{"compound": "MnHg2Ga2", "space_group": "Fmmm", "system": "-3.6% biaxial strain in the (001) plane", "method": "MACE-MPA-0 (machine-learned potential)", "remark": "not the ground state", "volume per atom [Å³ per atom]": 20.6}
{"compound": "WS2", "system": "2D sheet, ε_biax = +3% in plane", "method": "PET-OMAD-S (machine-learned potential)", "energy difference ΔE with respect to the unstrained lattice [meV/atom]": 28.59, "mean normal membrane stress (tension positive) [N/m]": 5.001}
{"compound": "berlinite (AlPO4)", "space_group": "P3_121", "method": "DFT (LDA)", "effective mass of electrons [m_0]": 0.52}
{"compound": "trigonal ordered Mg0.25Cd0.5Zn0.25S", "space_group": "P3m1", "system": "uniaxially strained by +1.6% along [11-20], zero transverse strain", "method": "PET-OMat-S (machine-learned potential)", "energy difference ΔE with respect to the unstrained lattice [meV/atom]": 1.544, "uniaxial stress (+ tensile, − compressive) [GPa]": 1.273}
{"compound": "dreyerite (BiVO4)", "method": "B3LYP", "theoretical electronic band gap [eV]": 4.14}
{"compound": "α-NiS", "space_group": "P63/mmc", "system": "-1% uniaxial strain along [1-100]", "method": "SevenNet-l3i5 (machine-learned potential)", "volume per atom [Å³ per atom]": 13.3, "expt.": "unstrained NiS (P63/mmc): volume = 13.71 Å³/atom (300 K, diffraction)"}
{"compound": "monoclinic Mg2Cd2CaZnSe6", "space_group": "Cm", "method": "DFT (r2SCAN)", "remark": "without LO-TO splitting", "highest phonon wavenumber at q = 0 (without LO–TO splitting) [cm-1]": 301}
{"compound": "orthorhombic ordered BaZr0.5Ti0.5O3", "space_group": "Pmm2", "system": "+3% biaxial strain parallel to (001), zero out-of-plane strain", "method": "WC", "theoretical electronic band gap [eV]": 2.18, "expt.": "unstrained BaZr0.5Ti0.5O3 (alloy, Pm-3m): band gap = 3.3 eV (diffuse reflectance)"}
{"compound": "trigonal CoPdNi", "space_group": "P3m1", "method": "DFT-PBEsol", "formation enthalpy [eV per atom]": 0.08}
{"compound": "cubic SnTe2", "space_group": "Fd-3m", "method": "DFT-PBEsol", "unit-cell edge length a [angstrom]": 11.34, "D_calc [g/cm³]": 6.806, "mean nearest-neighbour (NN) spacing [angstrom]": 2.976}
{"compound": "hexagonal ordered Ta0.5Nb0.5N", "space_group": "P-6m2", "system": "+2% biaxial strain parallel to (0001), zero out-of-plane strain", "method": "DFT-PBE", "mean nearest-neighbour (NN) spacing [angstrom]": 2.239, "shortest Ta nearest-neighbour distance [angstrom]": 2.237, "maximum distance from Ta to its first-shell neighbors [angstrom]": 2.237}
{"compound": "TiSnSe4", "space_group": "P3m1", "system": "+0.75% uniaxial strain along [0001]", "method": "PET-MAD-S 1.6+D3(BJ) (machine-learned potential)", "remark": "without LO-TO splitting", "highest phonon wavenumber at q = 0 (without LO–TO splitting) [cm-1]": 298}
{"compound": "tetragonal ordered ScAl0.5Ga0.5Sb2", "space_group": "P4/mmm", "method": "PET-MAD-S 1.6 (machine-learned potential)", "remark": "without LO-TO splitting", "highest phonon wavenumber at q = 0 (without LO–TO splitting) [cm-1]": 220}
{"compound": "rhombohedral Hf2SiO", "space_group": "R-3m", "method": "TPSS", "average Fermi velocity [10⁵ m/s]": 3.757}
{"compound": "rhombohedral Mn3FeGe4", "space_group": "R3", "system": "pressure: 2 GPa", "method": "LAK", "net magnetization [μB per atom]": 1.18}
{"compound": "tetragonal PbSnO2S", "space_group": "P4/mmm", "method": "RPBE", "volume per atom [Å³ per atom]": 18.6}
{"compound": "ordered In0.5Ga0.5Se", "system": "2D sheet", "method": "PBE+D3(BJ)", "remark": "doubtful", "VBM depth below vacuum [eV]": 5.98}
{"compound": "monoclinic TiWCN", "space_group": "Cm", "method": "DFT-PBE", "remark": "doubtful: it includes the strain energy of another functional's geometry", "formation enthalpy [eV per atom]": -0.68}
{"compound": "beta-Sn3N4", "system": "(11-20)-plane biaxial strain: +2%", "method": "DFT-PBE", "energy difference ΔE with respect to the unstrained lattice [meV/atom]": 6.609, "mean in-plane stress σ_∥ (positive = tensile) [GPa]": 3.080}
{"compound": "tetragonal Hf2Au", "space_group": "I4/mmm", "method": "DFT (r2SCAN)", "volume per atom [Å³ per atom]": 20.2, "expt.": "volume = 20.19 Å³/atom (diffraction)"}
{"compound": "CsCl-type SiRu", "space_group": "Pm-3m", "method": "DFT-PBE", "volume per atom [Å³ per atom]": 12.7}
{"compound": "2H-AlN", "system": "under uniaxial strain of -2.25% in the [11-20] direction", "method": "DFT-PBE", "volume per atom [Å³ per atom]": 10.5, "expt.": "unstrained AlN (P63mc): volume = 10.43 Å³/atom (diffraction)"}
{"compound": "trigonal ordered GaTe0.25Se0.25S0.5", "space_group": "P3m1", "system": "under uniaxial strain of -1% in the [1-100] direction", "method": "PBE+D3(BJ)", "unit-cell edge length a [angstrom]": 3.750, "c [angstrom]": 15.77, "D_calc [g/cm³]": 4.720, "mean nearest-neighbour (NN) spacing [angstrom]": 2.441, "shortest Se nearest-neighbour distance [angstrom]": 2.474, "maximum distance from Se to its first-shell neighbors [angstrom]": 2.481}
{"compound": "monoclinic WO3", "space_group": "P2_1/c", "system": "(001)-plane biaxial strain: +0.8%", "method": "DFT-PBE", "volume per atom [Å³ per atom]": 13.9, "expt.": "unstrained WO3 (P21/c): volume = 13.22 Å³/atom (diffraction)"}